DFT results

We ran r²SCAN on La₃MoN₅ (P4/ncc) (nonmagnetic calculation) and found that its density is 6.71 g/cm³ and its cohesive energy is 6.01 eV/atom.

When Ba2HfReN5 (Pnma) is calculated with PET-MAD, harmonic, on a structure that the potential relaxed and DFT didn't, the lowest optical phonon at Γ (negative if imaginary) by a learned potential is 42 cm⁻¹, the highest phonon at Γ without the LO shift by a learned potential is 1249 cm⁻¹, the lowest phonon among the waves that double the cell (negative if imaginary) by a learned potential is 27 cm⁻¹, the most imaginary phonon (negative, or 0 if there is none) by a learned potential is 0 cm⁻¹, the top of the phonon spectrum by a learned potential is 1251 cm⁻¹ and the mean phonon frequency by a learned potential is 335 cm⁻¹.

When ZnTe (P63mc) is measured, the band gap is 2.3 eV (nanostructure, micro-photoluminescence of single nanowires at room temperature). We ran HSE on wurtzite zinc telluride (P6₃mc) and found that its calculated band gap is 2.35 eV.

We ran r²SCAN on Ag₂HfTiO₅ (Cmcm) and found that its net moment is 0.00 μB/atom.

When the (20-1) face of LiAgF₄ (C2/c) is calculated with r²SCAN, the surface energy is 0.38 J/m2.

We ran r2SCAN+DMFT at 600 K with a fixed double counting on ZrNb₃Mn₆Fe₂ (P3m1) (double counting: fixed, bands: r2scan, kelvin: 600) and found that its magnetic ions' share of the states at the poorer edge of the gap by DMFT, taken as 0 if there is no gap or a wide band sets it is 0.00 %.

When PdTiS₂ (P3m1) is calculated with r2SCAN+rVV10, the density is 5.21 g/cm³ and the cohesive energy is 4.90 eV/atom.

When RbW4O12 (Im-3m) is calculated with r²SCAN, the energy of formation is -2.27 eV/atom.

We ran r²SCAN on Cu₂PtRuO₅ (P2/m) and found that its energy of formation is -0.81 eV/atom.

When Hf₂VAu (P4/nmm) is calculated with r²SCAN, the density is 13.48 g/cm³, the energy above competing phases is 23 meV/atom, the cohesive energy is 5.53 eV/atom and the states at Fermi level is 0.49 per eV per atom.

We ran the learned potential PET-MAD, at its own relaxed structure and not DFT's on SrCu₂F₆ (P2₁/m) and found that its volume in a learned potential, at its own relaxed structure is 13.86 Å³ per atom, its formation energy in a learned potential, at its own relaxed structures is -2.517 eV per atom and its energy above rivals in a learned potential, at its own relaxed structures is 39 meV per atom.

When CoNi₂B (Pnma) is calculated with GGA-PBEsol, the bulk modulus is 258 GPa.

When Ag2ZnSb (P21/c) is calculated with r2SCAN+rVV10, the volume is 20.7 Å³/atom.

When Cu₂HfO₅ (P2₁) is calculated with r²SCAN, the volume is 11.6 Å³/atom.

We ran BEEF-vdW on BaNiAlSi₂ (R-3m) (compare: mixture) and found that its formation energy in BEEF-vdW is -0.471 eV per atom, its spread of the formation energy over BEEF-vdW's ensemble is 0.068 eV per atom, its spread of the energy above the mixture of its competing phases is 34 meV per atom and its share of the ensemble in which it lies below the mixture of its competing phases is 42 %.

When TaCo3 (P63/mmc) is calculated with r²SCAN, the mean linear thermal expansion at 300 K in the full quasi-harmonic approximation by r2SCAN is 10.4 10⁻⁶/K and the share of the positive part of the expansion at 300 K that modes with a negative Grüneisen parameter cancel, by r2SCAN is 0.00 %.

When cobalt(II) sulfide (P6₃mc) is calculated with r²SCAN, the largest atomic moment is 2.18 μB, the magnetisation is 0.00 T and the lead of parallel spins over the best other order is -196 meV per magnetic atom.

We ran diffusion Monte Carlo on cohesion (with LDA's fixed nodes, against r2SCAN+rVV10) on B₃AsP₂ (Imm2) and found that its correction by diffusion Monte Carlo to the cohesive energy is -0.19 eV per atom.

When MnBe3 (Pm-3m) is calculated with r²SCAN, the calculated band gap is 0.00 eV.

We ran r²SCAN on Sr₄Mo₄O₁₁ (C2/m) and found that its largest atomic moment is 0.86 μB, its magnetisation is 0.00 T and its size of the spin polarisation at Fermi level is 0.00 %.

When Ga (Fm-3m) is calculated with r²SCAN, the energy of formation is 0.14 eV/atom.

When Rh₂Si₃Bi (P2/m) is calculated with r²SCAN, the density is 7.68 g/cm³, the energy above competing phases is 86 meV/atom, the cohesive energy is 5.02 eV/atom and the states at Fermi level is 0.20 per eV per atom.

When CoPtSi (Pnma) is calculated with r²SCAN, the shear modulus is 74 GPa and the Young's modulus is 198 GPa.

When YSnVS5 (C2/m) is calculated with r2SCAN+rVV10, the energy of formation is -1.26 eV/atom.

When the (010) surface of SbAs (Pbam) is calculated with r2SCAN+rVV10, the surface energy is 0.31 J/m2.

When MgFe4O5 (C2221) is calculated with r2SCAN+U, the shear modulus is 33 GPa and the Young's modulus is 91 GPa.

When Mn2Au3Si (P4/nmm) is calculated with r²SCAN, the density is 12.44 g/cm³, the energy above competing phases is 190 meV/atom, the cohesive energy is 3.66 eV/atom and the states at Fermi level is 0.30 per eV per atom.

When Hf₄Pd (I4/mmm) is calculated with GGA-PBEsol, the density is 13.66 g/cm³, the energy above competing phases is 36 meV/atom and the states at Fermi level is 0.99 per eV per atom.

We ran r2SCAN+U on CuMnRh₂O₅ (P-6m2) and found that its energy of formation is -1.17 eV/atom.

We ran r2SCAN+rVV10 on ZnSiSb₂ (I-42d) (nonmagnetic calculation) and found that its calculated band gap is 0.83 eV.

When Ag₂HfIrO₅ (Pmn2₁) is calculated with r²SCAN, the calculated band gap is 0.00 eV.

When BeNiHfS4 (I4/mcm) is calculated with r2SCAN+rVV10, the volume is 16.3 Å³/atom.